Simulation summary

Ga₄CdP₄Se in R3m
functional: DFT (r2SCAN)
atomic volume: 21.6 Å³ per atom

Ga₂InBSb₃P in Cm, ε_biax = +1% in the (010) plane
functional: CAM-B3LYP
atomic volume: 25.6 Å³ per atom

RuO₄ in I4̄2m, under 6 GPa
functional: vdW-DF-C09
atomic volume: 12.1 Å³ per atom

Ag₂Ca₃Ba in P4mm
functional: PET-OMAD-S (machine-learned potential)
atomic volume: 32.0 Å³ per atom

B1 HfC
functional: DFT (PBEsol)
atomic volume: 12.2 Å³ per atom

Sn₂PtSrSi in I4mm
functional: DFT (r2SCAN)
atomic volume: 23.4 Å³ per atom

α-Sb₂Te₃
functional: r2SCAN+rVV10
atomic volume: 32.9 Å³ per atom
experiment: volume = 31.97 Å³/atom (302 K, diffraction)

V2Rh3 in Immm, at 12 GPa
functional: DFT (PBEsol)
atomic volume: 12.8 Å³ per atom

Pt₄Si in I4/m
functional: LAK
atomic volume: 16.2 Å³ per atom

AuBa₂N in R3̄m
functional: DFT (PBEsol)
atomic volume: 27.1 Å³ per atom

HfTiCN in I4̄m2
functional: mBEEF
atomic volume: 10.9 Å³ per atom

RuTi₆Te₂ in P6̄2m
functional: SCAN
atomic volume: 17.6 Å³ per atom

AuCs₄HCl₂ in P2/m
functional: DFT (r2SCAN)
atomic volume: 42.5 Å³ per atom

antiperovskite La₃CSn
functional: DFT (LDA)
atomic volume: 27.1 Å³ per atom

Ge₃Si₇ in Imm2, uniaxial [010] strain of -0.5%
functional: Tersoff (force field)
atomic volume: 20.7 Å³ per atom

SnNi₃ in I4/mmm
functional: AM05
atomic volume: 12.4 Å³ per atom
experiment: SnNi3 (Fm-3m): volume = 13.37 Å³/atom (diffraction)